Formula & Symmetry & Case & Theory & Cell volume per atom [Å³/atom] & experiment \\
\hline
NaScO$_{2}$ & I4$_{1}$/amd & P = 3 GPa & SevenNet-l3i5 (machine-learned potential) & 11.4 & NaScO2 (R-3m) at ambient pressure: volume = 11.77 Å³/atom (diffraction) \\
PbCdSSe & P4/mmm & - & SevenNet-l3i5 (machine-learned potential) & 25.6 & - \\
Pd$_{5}$CoSi$_{2}$Ge & Amm2 & -2% uniaxial strain parallel to [100] & PBEsol & 13.7 & - \\
Na$_{2}$S & Pnma & - & PBE+D4 & 21.1 & Na2S (Fm-3m): volume = 23.39 Å³/atom (diffraction) \\